Within DFT (r2SCAN), CaCl2-type platinic oxide is found to have an average volume per atom of 10.8 Å3/atom.
Within PET-OMAD-S (machine-learned potential), NbRu<sub>2</sub>Al (#225) is found to have an average volume per atom of 14.3 Å3/atom. Measurements on it find a volume of 14.43 Å³/atom (diffraction).
lead(II) zirconate (#38) (uniaxially strained by +1.5% along [001]) was studied in DFT-PBEsol, where its average volume per atom equals 14.6 Å3/atom. Experiment gives unstrained PbZrO3 (Amm2) a volume of 14.36 Å³/atom (diffraction).
CrV3P4 (Pm) was studied in PET-OMat-S (machine-learned potential), where its average volume per atom equals 13.1 Å3/atom.
barium iron tantalate (#123) was studied in BLYP (remark: not the ground state), where its average volume per atom equals 14.4 Å3/atom.
Within HSE03, Ba2Au2Zn (C2/m) (-0.8% biaxial strain in the (001) plane) is found to have an average volume per atom of 31.0 Å3/atom.
HfPd7 (Fm-3m) (at 3 GPa) was studied in DFT (r2SCAN), where its average volume per atom equals 15.2 Å3/atom.
Within MACE-MPA-0 (machine-learned potential), Ta<sub>3</sub>NbO<sub>5</sub> (#8) (remark: doubtful: it relaxed to a cell whose proportions differ from the given one's by over 8%) is found to have an average volume per atom of 12.0 Å3/atom.
C18Br2F10N2S2 (P21/c) (at 4 GPa) was studied in rVV10, where its average volume per atom equals 12.0 Å3/atom. Measurements on C18Br2F10N2S2 (P21/c) at ambient pressure find a volume of 14.10 Å³/atom (110 K, diffraction).
Al2GeSe (I-42d) (at 4 GPa) was studied in PET-OMAD-S (machine-learned potential), where its average volume per atom equals 22.3 Å3/atom.
Within MACE-MPA-0 (machine-learned potential), ordered EuS<sub>0.5</sub>Te<sub>0.5</sub> (#123) is found to have an average volume per atom of 30.5 Å3/atom.
MgNi<sub>2</sub>O<sub>4</sub> (#63) was studied in PET-OMat-S (machine-learned potential), where its average volume per atom equals 9.3 Å3/atom.
Within AM05, dipalladium silicide (#194) is found to have an average volume per atom of 13.7 Å3/atom. Measurements on Pd2Si (P-62m) find a volume of 13.94 Å³/atom (diffraction).
MnCr2SnO6 (R3) was studied in SevenNet-0 (machine-learned potential), where its average volume per atom equals 11.3 Å3/atom.
Within PET-OMat-S+D3(BJ) (machine-learned potential), Sr2Ni3O8 (C2/m) is found to have an average volume per atom of 12.1 Å3/atom.
Within DFT (r2SCAN), Cd<sub>3</sub>SnO (#221) is found to have an average volume per atom of 20.3 Å3/atom.
Within MACE-MPA-0 (machine-learned potential), Ta<sub>4</sub>VFe<sub>5</sub> (#123) is found to have an average volume per atom of 13.8 Å3/atom.
ZnHg<sub>4</sub>S<sub>2</sub>Se<sub>3</sub> (#119) was studied in DFT-PBEsol, where its average volume per atom equals 26.1 Å3/atom.
Nb<sub>3</sub>Zr<sub>2</sub>W<sub>3</sub> (#71) was studied in DFT-PBEsol, where its average volume per atom equals 17.6 Å3/atom.
Ca<sub>2</sub>Ta<sub>2</sub>Ni<sub>11</sub>Pd (#139) was studied in SevenNet-0 (machine-learned potential), where its average volume per atom equals 13.6 Å3/atom.
1T-platinum(IV) selenide (#164) (uniaxially strained by -0.5% along [11-20]) was studied in r2SCAN+D3(BJ), where its average volume per atom equals 21.0 Å3/atom. When unstrained PtSe2 (P-3m1) is measured, the volume is 20.18 Å³/atom (diffraction).
Within EAM (force field), Co<sub>7</sub>Ag (#187) (uniaxially strained by +1.2% along [11-20]) is found to have an average volume per atom of 12.0 Å3/atom.
SrCaMgAl<sub>7</sub> (#115) was studied in DFT (r2SCAN), where its average volume per atom equals 22.2 Å3/atom.
Within PET-MAD-S 1.6 (machine-learned potential), Mg<sub>2</sub>Au<sub>2</sub>Ga (#127) is found to have an average volume per atom of 18.8 Å3/atom.
Within GAM, dimagnesium titanate (#74) is found to have an average volume per atom of 11.1 Å3/atom.
Sc2S2Te (Immm) was studied in AM05, where its average volume per atom equals 24.4 Å3/atom.
C15 CaNi<sub>2</sub> was studied in DFT (r2SCAN), where its average volume per atom equals 15.0 Å3/atom.
Ta<sub>3</sub>Nb<sub>2</sub>Rh (#123) ((001) plane strained biaxially by -1.5%) was studied in MACE-MPA-0 (machine-learned potential), where its average volume per atom equals 17.3 Å3/atom.
Ti4InC2O (P-6m2) was studied in DFT (r2SCAN), where its average volume per atom equals 12.4 Å3/atom.
NiAg<sub>6</sub>Al (#123) was studied in DFT (r2SCAN), where its average volume per atom equals 16.0 Å3/atom.
Within PET-OMat-S (machine-learned potential), Ti<sub>2</sub>CN (#156) is found to have an average volume per atom of 9.9 Å3/atom.
Fe<sub>2</sub>Al<sub>3</sub>Si (#227) was studied in HISS, where its average volume per atom equals 12.3 Å3/atom.